crystal, symmetry, system, functional, remark, result, experiment
AsTa3, I-4, -, r2SCAN meta-GGA, -, a 10.34 Å; c-axis lattice parameter 5.121 Å; mass per unit volume 14.98 g cm⁻³; average nearest-neighbor distance ⟨d_NN⟩ 2.608 Å; shortest interatomic contact 2.603 Å, -
MoV, Pmmn, -, r2SCAN meta-GGA, -, a 3.076 Å; lattice parameter b 4.367 Å; c-axis lattice parameter 8.570 Å; mass per unit volume 8.474 g cm⁻³; average nearest-neighbor distance ⟨d_NN⟩ 2.605 Å; shortest interatomic contact 2.577 Å, -
C5Hf4Nb, I4/m, -, r2SCAN meta-GGA, -, a 7.278 Å; c-axis lattice parameter 4.607 Å; mass per unit volume 11.80 g cm⁻³; average nearest-neighbor distance ⟨d_NN⟩ 2.286 Å; shortest interatomic contact 2.274 Å, -
Cu2MgSi2Sr, P-3m1, "Sn-on-Mg substitution, 1 in 4", r2SCAN meta-GGA, -, a 4.158 Å; c-axis lattice parameter 7.418 Å; avg. dopant–NN distance (12 neighbors) 2.824 Å; change in average atomic volume 1.475 %, -
MgO4Ti2, R3m, -, r2SCAN meta-GGA, -, a 5.872 Å; c-axis lattice parameter 15.12 Å, -
HfNi2Si2, I4/mmm, "Bi-on-Ni substitution, 5.56% Bi", r2SCAN meta-GGA, -, a 3.754 Å; c-axis lattice parameter 9.761 Å; avg. dopant–NN distance (4 neighbors) 2.578 Å; change in average atomic volume 3.088 %, -
N4TiV2Zr, R-3m, "P-on-N substitution (next to 3 Ti and 3 Zr), 4.17% P", r2SCAN meta-GGA, "doubtful: the cells may differ in a second way, such as a distortion that only some of them made, so their differences needn't come from the stated change", a 3.053 Å; c-axis lattice parameter 59.24 Å; change in average atomic volume 3.001 %, -
silica (SiO2), R-3, -, HSE06 hybrid DFT, -, a 12.59 Å; c-axis lattice parameter 7.376 Å, -
AuOP2Y2, C2/m, -, r2SCAN meta-GGA, -, a 14.86 Å; lattice parameter b 4.116 Å; c-axis lattice parameter 9.521 Å; mass per unit volume 6.704 g cm⁻³; average nearest-neighbor distance ⟨d_NN⟩ 2.295 Å; interaxial angle β in the conventional cell 129.6 °, -
powellite (calcium molybdate), -, "Se-on-O substitution, 1 in 16", HSE06 hybrid DFT, -, a 5.464 Å; c-axis lattice parameter 11.75 Å; average distance from the dopant site to its nearest neighbor 2.295 Å; change in average atomic volume 10.80 %, -
CdHg3Se4, Pmn21, "Sb substituting for Hg (site 2 of 2), 8.33% Sb", r2SCAN meta-GGA, -, a 8.756 Å; lattice parameter b 7.586 Å; c-axis lattice parameter 7.202 Å; avg. dopant–NN distance (4 neighbors) 2.792 Å; change in average atomic volume 1.594 %, -
B4FeNb, P6/mmm, "Ni-on-Fe substitution, 1 in 4", DFT (PBEsol), -, a 3.088 Å; c-axis lattice parameter 5.829 Å; avg. dopant–NN distance (12 neighbors) 2.215 Å; change in average atomic volume 0.594 %, -
CrF6GaIn, C2, -, HSE06 hybrid DFT, -, a 5.654 Å; lattice parameter b 9.122 Å; c-axis lattice parameter 6.013 Å, -
CuC4NH3I, P-1, "Ag-on-Cu substitution, 1 in 4", r²SCAN+D3(BJ), -, a 4.331 Å; lattice parameter b 7.507 Å; c-axis lattice parameter 9.040 Å; average distance from the dopant site to its nearest neighbor 2.274 Å; change in average atomic volume 3.152 %, -
S4SnV, P2/c, -, rVV10, -, a 5.709 Å; lattice parameter b 7.319 Å; c-axis lattice parameter 6.090 Å; mass per unit volume 3.888 g cm⁻³; average nearest-neighbor distance ⟨d_NN⟩ 2.416 Å; interaxial angle β in the conventional cell 90.93 °, -
GeS3Se5Sn3, Pm, "In-on-Sn substitution (next to 2 S and 4 Se), 1 in 6", r²SCAN+D3(BJ), -, a 6.378 Å; lattice parameter b 3.700 Å; c-axis lattice parameter 12.37 Å; avg. dopant–NN distance (6 neighbors) 2.686 Å; change in average atomic volume 0.011 %, -
SbSiTe3, R-3, -, rev-vdW-DF2, -, a 7.235 Å; c-axis lattice parameter 21.27 Å; mass per unit volume 5.503 g cm⁻³; average nearest-neighbor distance ⟨d_NN⟩ 2.618 Å; nearest-neighbor distance averaged over Te atoms 2.551 Å, "a = 7.167, c = 21.186 Å (single crystal, 293 K, single-crystal X-ray diffraction)"
In3GaSe2S2, Pm, "Br substituting for Se (next to 3 In), 12.5% Br", r²SCAN+D3(BJ), -, a 6.747 Å; lattice parameter b 3.868 Å; c-axis lattice parameter 8.513 Å; avg. dopant–NN distance (3 neighbors) 2.806 Å; change in average atomic volume 0.583 %, -
niobium diselenide (NbSe2), Cm, -, r²SCAN+D3(BJ), -, a 5.989 Å; lattice parameter b 3.456 Å; c-axis lattice parameter 6.684 Å, -
Rh3W, P6_3/mmc, "Ru-on-Rh substitution, 1 in 18", r2SCAN meta-GGA, -, a 5.462 Å; c-axis lattice parameter 4.343 Å; avg. dopant–NN distance (12 neighbors) 2.700 Å; change in average atomic volume -0.048 %, -
PbTe2, I4/mcm, "Br substituting for Te, 1 in 16", r2SCAN meta-GGA, -, a 7.074 Å; c-axis lattice parameter 8.162 Å; average distance from the dopant site to its nearest neighbor 3.276 Å; change in average atomic volume 0.629 %, -
La2Te5, Cmcm, -, r²SCAN+D3(BJ), -, a 4.459 Å; lattice parameter b 45.07 Å; c-axis lattice parameter 4.460 Å, -
wurtzite-derived beryllium silicon nitride, -, "Cr-on-Si substitution, 1 in 8", HSE06 hybrid DFT, -, a 4.995 Å; lattice parameter b 5.753 Å; c-axis lattice parameter 4.670 Å; avg. dopant–NN distance (4 neighbors) 1.834 Å; change in average atomic volume 1.297 %, -
Bi3InS6, Cm, -, r²SCAN+rVV10, -, a 6.858 Å; lattice parameter b 3.960 Å; c-axis lattice parameter 18.68 Å, -